First-principles data

compound & space group & method & bulk modulus B [GPa] & lab value \\
\hline
Ba2O24Ti11 & P1 & r2SCAN & 128 & - \\
InNb2 & I4/mmm & r2SCAN & 142 & - \\
Ge2Mg3PdY3 & P-62m & r2SCAN & 76 & - \\
Fe4Ti5W & P4/mmm & r2SCAN & 204 & - \\
Dy2O3 & R-3c & r2SCAN & 153 & Dy2O3 (Ia-3): bulk modulus = 150 GPa (293 K) \\
AgSn8Sr2 & P4/mmm & r2SCAN & 46 & - \\
CeNi & Cmcm & r2SCAN & 55 & bulk modulus = 22 GPa (powder, 298 K, X-ray diffraction in a diamond anvil cell) \\
GeSbY & Cmcm & r2SCAN & 73 & - \\
K2Co3S4 & Fmmm & r2SCAN & 32 & - \\
GaIn4Mg3 & I4/mmm & r2SCAN & 47 & - \\
As3Fe2Se & Pm & r2SCAN & 111 & - \\
Cr4Se8Zn & F-43m & r2SCAN & 57 & - \\
CaGaPtZn2 & Imm2 & r2SCAN & 81 & - \\
HT-TiPtGe & Pnma & r2SCAN & 186 & - \\
B5NaO9Pb & P21/c & r2SCAN & 36 & - \\
RhS4Y6 & Cmcm & r2SCAN & 85 & - \\